ScAl4Bi4 [P21/m] by r²SCAN+rVV10 -> volume per atom 26 A^3/atom
KCaFeRu3P4 [Pmm2] by DFT (r2SCAN) -> bulk modulus 72 GPa
rock-salt CoO [Fm-3m] by r²SCAN+U -> bulk modulus 194 GPa; vs observed: bulk modulus 190.5 GPa (powder, high-pressure X-ray diffraction)
GaSi3 [R-3m] by DFT (r2SCAN) -> total magnetic moment per atom 0.0 μB/atom